DFT results

Formula	Space group	Case	Theory	Remark	Result	experiment
monoclinic ordered Sn₀.₂₅Ge₁.₇₅C	Cm	-	revPBE	doubtful: it includes the strain energy of another functional's geometry	heat of formation 0.69 eV per atom	-
trigonal S₄SnTi	P3̄m1	+2.4% biaxial strain in (0001), no Poisson relaxation	r2SCAN+rVV10	-	calculated band gap 0.52 eV	-
orthorhombic ordered Sn₀.₅Ge₀.₅	Pmma	[100], [010] shear strain component = +2.25%	PBE+D3	-	lowest zone-centre optic mode frequency (negative when imaginary) 48.16 cm⁻¹	-
zirconium disulfide	-	atomically thin sheet	SevenNet-l3i5 (machine-learned potential)	without LO-TO splitting	top zone-centre optical mode 354 cm⁻¹	-
SnGe2Sb2Te6	R3m	-	r2SCAN+rVV10	-	heat of formation -0.10 eV per atom	-
rhombohedral LiS₃Ta	R3c	-	PBE0@PBE	-	calculated minimum direct band gap 2.358 eV	-
diopside (calcium magnesium metasilicate)	-	-	LDA	-	lowest zone-centre optic mode frequency (negative when imaginary) 118.6 cm⁻¹; average ε∞ 3.056; mean long-wavelength refractive index 1.748	refractive index 1.695 (powder, white light)
tetragonal In₂NP	P4̄m2	-	SCAN	-	volume per atom 20.2 Å³/atom	-
stishovite (silica)	P4₂/mnm	-	non-SCC DFTB (tight binding)	-	ΔE relative to P41212 162.4 meV atom⁻¹	-
TiSn3S6Se2	Cm	-	PBEsol	-	minimum first-shell distance around S 2.351 Å; maximum first-shell bond length around sulfur 2.631 Å	-
Ge3SiO8	P2	-	HSE06@PBE	-	calculated minimum direct band gap 3.902 eV	-
Mn2O3	Cmcm	-	PET-OMat-S (machine-learned potential)	-	ΔE relative to Ia3̄ 222.1 meV atom⁻¹	-
monoclinic Ag₂Cu₃NiSn₂	Pm	-	PET-OMat-S (machine-learned potential)	-	bulk modulus 98 GPa	-
tetragonal CaO₆SrTi₂	P4/mmm	under 8 GPa pressure	PBE	-	volume per atom 11.5 Å³/atom	-
ilmenite-type calcium stannate	-	under 3 GPa pressure	PBEsol	-	volume strain εV -2.203 %	-
orthorhombic GeO₄Ti	Pmmm	-1% [100] uniaxial strain	GLLB-SC	-	calculated band gap 3.26 eV	-
monoclinic Ge₂N₄Si	P2₁/m	[001], [010] shear strain component = +4.5%	PBEsol	-	hole effective mass (harmonic mean over directions) 1.338 m₀	-
tetragonal HfN₂V	P4/mmm	-2.4% [100] uniaxial strain	PBE	not the ground state	net magnetization 0.36 Bohr magnetons per atom	-
Sn2SbBr	P-6m2	-	HSE06	-	calculated band gap 0.00 eV	-
monoclinic C₅Ge₅Si₆	Cm	-	GFN1-xTB (tight binding)	-	volume per atom 15.6 Å³/atom	-
tetragonal Cd₂F₆KRb	P4/mmm	-	SevenNet-l3i5 (machine-learned potential)	-	heat of formation -2.49 eV per atom	-
pyrochlore neodymium iridate	-	+4.5% biaxial strain in (001), no Poisson relaxation	SevenNet-l3i5 (machine-learned potential)	-	elastic strain energy 63.96 meV atom⁻¹; mean biaxial stress (tension positive) 16.24 GPa	-
Bi₃S₂Sb₃SeTe₆	-	atomically thin sheet, +0.8% in-plane biaxial strain	LDA	-	elastic strain energy 0.921 meV atom⁻¹; average in-plane stress (tensile positive) 0.633 N/m	-
orthorhombic ordered Hf₀.₂₅Ti₀.₇₅O₂	C222	+0.75% [100] uniaxial strain	GFN1-xTB (tight binding)	doubtful	hole effective mass (harmonic mean over directions) 3.728 m₀	-